At the PET-MAD-S 1.6+D3(BJ) (machine-learned potential) level, Ba2ZrTiO6 [Amm2] shows a cell volume per atom of 13.9 Å3/atom.
At the DFT (PBE) level, Zr3O [R-3c] ([0001] axis strained uniaxially by +0.5%) shows a cell volume per atom of 18.1 Å3/atom. When unstrained Zr3O (R-3c) is measured, the volume is 17.83 Å³/atom (diffraction).
At the SevenNet-l3i5 (machine-learned potential) level, In2SbP [P-4m2] shows a cell volume per atom of 31.4 Å3/atom.
According to PET-OMat-S+D3(BJ) (machine-learned potential), Al3Ga3WO12 [R3] (at 3 GPa) has a cell volume per atom of 9.6 Å3/atom.
According to PBE+D3, Ga3As2Sb [I-4m2] has a cell volume per atom of 25.6 Å3/atom.
According to MACE-MPA-0 (machine-learned potential), Cd3HgTe4 [R3m] has a cell volume per atom of 36.9 Å3/atom.
At the MACE-MPA-0 (machine-learned potential) level, NaLiB2O4 [I-4] (I-4 order with 33% unlike pairs) shows a cell volume per atom of 8.2 Å3/atom.
According to DFT (PBE), Na2TaNbO6 [P4/mmm] has a cell volume per atom of 12.6 Å3/atom.
At the PBE+D3(BJ) level, RbBiO2 [C2/c] shows a cell volume per atom of 21.2 Å3/atom.
At the DFT (PBE) level, W2NbSi6 [C2/m] shows a cell volume per atom of 14.0 Å3/atom.
At the PET-OMAD-S (machine-learned potential) level, SnBiSbS4 [I-4m2] (at p = 3 GPa) shows a cell volume per atom of 23.3 Å3/atom.
According to DFT-LDA, MoSeTe [R3m] has a cell volume per atom of 21.4 Å3/atom.
At the DFT (PBEsol) level, Ti7C3N4 [R3m] (-1.5% biaxial strain parallel to (11-20)) shows a cell volume per atom of 9.3 Å3/atom.
At the MACE-MPA-0 (machine-learned potential) level, Ti3C2Si [P63/mmc] (+2.4% biaxial strain parallel to (0001)) shows a cell volume per atom of 12.4 Å3/atom. In experiments on unstrained Ti3C2Si (P63/mmc), the volume is 11.89 Å³/atom (diffraction).
According to DFT (PBE), 8H-ZnS [P63mc] (-1% uniaxial strain along [0001]) has a cell volume per atom of 20.1 Å3/atom. Experiment gives unstrained ZnS (8-layer polytype, P63mc) a volume of 19.71 Å³/atom (diffraction).
At the rigid-ion Morse (force field) level, GeSiO4 [F-43m] shows a cell volume per atom of 18.9 Å3/atom.
According to DFT (PBE), Mn6Cu5Zn2 [I-42m] has a cell volume per atom of 13.1 Å3/atom.
According to PET-OMAD-S (machine-learned potential), Zr3MoN4 [Cmmm] ([010] axis strained uniaxially by +1.5%) has a cell volume per atom of 11.4 Å3/atom.
According to PET-MAD-S 1.6 (machine-learned potential), CsScBr2Cl [P4/mmm] has a cell volume per atom of 30.4 Å3/atom.
According to CHGNet 0.3.0 (machine-learned potential), Zr2CoNiSi4 [Pm] (-0.75% biaxial strain parallel to (001)) has a cell volume per atom of 14.8 Å3/atom.
At the DFT (PBEsol) level, VMo2NbO8 [Pmmm] (remark: doubtful) shows a cell volume per atom of 10.7 Å3/atom.
According to DFT (PBEsol), NbNF [Cmmm] has a cell volume per atom of 12.6 Å3/atom.
At the r2SCAN meta-GGA level, WN [P63mc] shows a cell volume per atom of 11.7 Å3/atom. As measured, WN (P-6m2) has a volume of 10.23 Å³/atom (diffraction).
According to DFT (PBEsol), InAl3O6 [R3] has a cell volume per atom of 9.5 Å3/atom.
At the DFT (PBE) level, KLiTaNbO6 [R3] shows a cell volume per atom of 12.9 Å3/atom.
At the DFT (PBE) level, ZrSiC2 [P63mc] (+1.5% biaxial strain parallel to (0001)) shows a cell volume per atom of 13.7 Å3/atom.
According to r2SCAN meta-GGA, Ge2STe [Cm] has a cell volume per atom of 24.8 Å3/atom.
According to DFT (PBE), TaNbP2 [Imm2] has a cell volume per atom of 15.9 Å3/atom.
At the SevenNet-l3i5 (machine-learned potential) level, Ti3Nb3Al2C4 [P-3m1] (-3% biaxial strain parallel to (10-10)) shows a cell volume per atom of 12.8 Å3/atom.
At the SevenNet-0 (machine-learned potential) level, SnSi3 [R3m] (+1.5% biaxial strain parallel to (0001)) shows a cell volume per atom of 23.9 Å3/atom.
According to RPBE, MgCdTe2 [P3m1] has a cell volume per atom of 36.5 Å3/atom.
According to DFT (PBE), In8P5As3 [Pm] has a cell volume per atom of 27.6 Å3/atom.